Calculated properties

NbTaO5 (space group I4mm)
functional: PBEsol
mean electron effective mass: 0.39 electron masses

AsAlNSb (space group P3m1)
functional: PBEsol
remark: doubtful
mean Fermi velocity: 6.271 10⁵ m/s

BST50 (space group R3m)
functional: SevenNet-l3i5+D3(BJ) (machine-learned potential)
formation energy: -3.2 eV per atom

TiTaC2 (space group R-3m)
functional: LAK
volume: 11 Å³ per atom

SnZnPAs (space group I2_12_12_1)
functional: PBE
formation energy: -0.2 eV per atom

Na3As-type sodium antimonide, +3% uniaxial strain along [1-100]
functional: vdW-DF-cx
volume: 30 Å³ per atom
expt.: unstrained Na3Sb (P63/mmc): volume = 29.48 Å³/atom (diffraction)

WTaC2 (space group P4/mmm)
functional: PBE
bulk modulus: 345 GPa

AlInHgTe4 (space group I-4), +1.2% uniaxial strain along [110]
functional: PBEsol
lattice constant c: 12.14 Å
density: 6.152 g/cm³
mean distance to the nearest neighbour: 2.689 Å
shortest distance from Te to its first shell of neighbours: 2.635 Å
longest distance from Te to its first shell of neighbours: 2.835 Å
mean transverse strain: -0.288 %